Computed values

Formula & Space group & Method & Remark & Volume [Å³/atom] & lab value \\
\hline
CsRbAg4I6 & Amm2 & DFT (PBEsol) & - & 37.9 & - \\
SnGeS3Se & C2/m & r2SCAN meta-GGA & - & 22.6 & - \\
In6SbP3As2 & P3m1 & DFT-LDA & - & 27.3 & - \\
PtZnSi2 & P-3m1 & SevenNet-l3i5 (machine-learned potential) & - & 17.6 & - \\
ZrAs2 & Pnma & PET-OMat-S (machine-learned potential) & - & 19.3 & volume = 18.87 Å³/atom (diffraction) \\
Co5Ge2Si3 & P4/mmm & MACE-MPA-0 (machine-learned potential) & - & 11.1 & - \\
WSTe & R3m & rev-vdW-DF2 & - & 21.6 & - \\
1T-VTe2 & - & PBE+D3(BJ) & - & 23.3 & VTe2 (C2/m): volume = 24.47 Å³/atom (diffraction) \\
HfTiSi4 & F222 & PET-MAD-S 1.6 (machine-learned potential) & - & 15.1 & - \\
HfSnTe3S & Pm & PBE+D3(BJ) & - & 29.2 & - \\
ZrSiS & P4/nmm & DFT (PBEsol) & - & 16.6 & volume = 16.86 Å³/atom (diffraction) \\
RbNa3F4 & Pm-3m & DFT (PBEsol) & - & 15.9 & - \\
Cs4NaLi3Si2O8 & P1 & MACE-MPA-0 (machine-learned potential) & - & 17.5 & - \\
CuAl3 & Pm-3m & EAM (force field) & - & 13.7 & - \\
MgZn5S2Se3Te & Pm & r2SCAN meta-GGA & - & 23.1 & - \\
CdZnSeTe & R3m & r2SCAN meta-GGA & - & 28.7 & - \\
LaSO & Cmce & DFT (PBE) & - & 19.7 & volume = 19.43 Å³/atom (diffraction) \\
RhPtO4 & Cmmm & MACE-MPA-0 (machine-learned potential) & - & 11.1 & - \\
Ti2SiTe6 & C2/m & PET-OMat-S (machine-learned potential) & - & 28.8 & - \\
GaAlO3 & Cm & MACE-MPA-0 (machine-learned potential) & - & 10.3 & - \\
Li3Ga2AlO6 & C2/m & DFT-LDA & - & 8.3 & - \\
Rb2NaScF6 & Fm-3m & revPBE & - & 17.5 & - \\
Al2S3 & R-3c & r2SCAN+rVV10 & - & 17.1 & - \\
Al2Pd3 & I4/mmm & MEAM (force field) & doubtful: it relaxed to a cell whose proportions differ from the given one's by over 8% & 13.4 & - \\